Calculated properties

PET-OMAD-S (machine-learned potential) run on Ga2Al6N4Sb3As in Cm finished: V/N = 17.9 A^3/atom
r²SCAN run on CrRh4 in #87 finished: electronic density of states near the Fermi level (within about 0.2 eV) = 0.955 states/eV per atom, spin polarization near EF = 23.97 %, highest spin moment of any atom = 2.931 μ_B
GGA-PBEsol run on Fe3Pt8 in C2/m finished: magnetic moment = 1.02 Bohr magnetons per atom
rMS-RPBEl run on GaN2Ti7 in #225 finished: V/N = 14.3 A^3/atom
r²SCAN run on C10H4Cl2N2S in P-1, at 6 GPa (remark: doubtful) finished: CBM effective mass = 1.34 m0
HISS run on Co3Cu5Pt4 in #156 finished: electronic density of states near the Fermi level (within about 0.4 eV) = 0.348 states/eV per atom, spin polarization near EF = -9.92 %, highest spin moment of any atom = 1.833 μ_B
r²SCAN run on FeNi4Zn3 in #123 (remark: doubtful: it includes the strain energy of another functional's geometry) finished: formation energy per atom = -0.19 eV/atom
vdW-DF-cx run on C6H8N3O5Re in #2, pressure: 2 GPa finished: computed energy band gap = 3.15 eV
r²SCAN run on ScZr2NbC4 in P-1 finished: theoretical density = 6.155 g/cm³, average nearest-neighbor distance = 2.289 angstrom, unit-cell parameter a = 6.539 angstrom, cell parameter along the b axis = 6.542 angstrom, c lattice constant = 6.553 angstrom
r2SCAN+rVV10 run on GeH4 in #63 finished: theoretical density = 3.019 g/cm³, average nearest-neighbor distance = 1.063 angstrom, unit-cell parameter a = 3.912 angstrom, cell parameter along the b axis = 10.28 angstrom, c lattice constant = 4.195 angstrom
vdW-DF2 run on Au2CdGeTe4 in #38 finished: electronic density of states near the Fermi level (within about 0.4 eV) = 0.454 states/eV per atom
BLYP run on Mo4Fe in I4/m (remark: doubtful: it includes the strain energy of another functional's geometry) finished: formation energy per atom = 0.12 eV/atom
LDA run on Pb2HgS2I2 in C2/m (remark: without LO-TO splitting) finished: highest Γ-point phonon frequency = 355 cm⁻¹
GGA-PBEsol run on BaO5Ti2 in #62, (100)-plane biaxial strain: -0.75% finished: computed energy band gap = 2.82 eV; vs lab value: BaO5Ti2 (C2): optical gap 3.4 eV (roughly, at an unstated temperature, from the optical absorption edge, on a single crystal)
GGA-PBEsol run on Ag3Au2 in #166 finished: electronic density of states near the Fermi level (within about 0.2 eV) = 0.270 states/eV per atom
r2SCAN+rVV10 run on CaAg2Si2 in I4/mmm, +2.4% biaxial strain in the (100) plane finished: V/N = 19.4 A^3/atom
HSE06 run on F4HNa5 in #12, (010)-plane biaxial strain: +0.5% finished: unit-cell parameter a = 11.01 angstrom, cell parameter along the b axis = 3.293 angstrom, c lattice constant = 8.129 angstrom, theoretical density = 2.487 g/cm³, average nearest-neighbor distance = 2.325 angstrom, shortest bond length from Na to its first coordination sphere = 2.318 angstrom
LDA run on Se8Sn3Zr in #164 (remark: doubtful: it includes the strain energy of another functional's geometry) finished: formation energy per atom = -0.52 eV/atom
vdW-DF-cx run on ordered YP0.2As0.8 in #71, (001)-plane biaxial strain: +2.4% finished: computed energy band gap = 0.00 eV
SOGGA11-X run on CsCl-type SSr, pressure: 1.5 GPa finished: computed minimum direct energy gap = 4.587 eV; vs lab value: SSr (NaCl structure, Fm-3m) at ambient pressure: smallest direct gap 4.83 eV (2 K, at X)
r²SCAN run on HfIn5Rh in #123 finished: power reflection coefficient at 589 nm = 53.96 %, 589 nm refractive index = 3.322, optical constant k at λ = 589 nm = 3.191, 193 nm refractive index = 0.982, optical constant k at λ = 193 nm = 2.450
GAM run on NiO4V in #74, (001)-plane biaxial strain: -2.4% finished: computed energy band gap = 0.00 eV
PET-OMAD-S (machine-learned potential) run on Tl2YBiS4 in P2/m finished: G_Hill = 24.73 GPa, E_Hill = 63.02 GPa, Poisson's ratio νH in the Hill approximation = 0.274, aggregate compressional wave velocity VP = 3.429 km s⁻¹, speed of sound (shear waves, polycrystal) = 1.912 km s⁻¹, θD from the mean sound velocity = 215.0 K
GGA-PBEsol run on AgCo4Ni3 in #156, (0001)-plane biaxial strain: -0.75% finished: V/N = 11.1 A^3/atom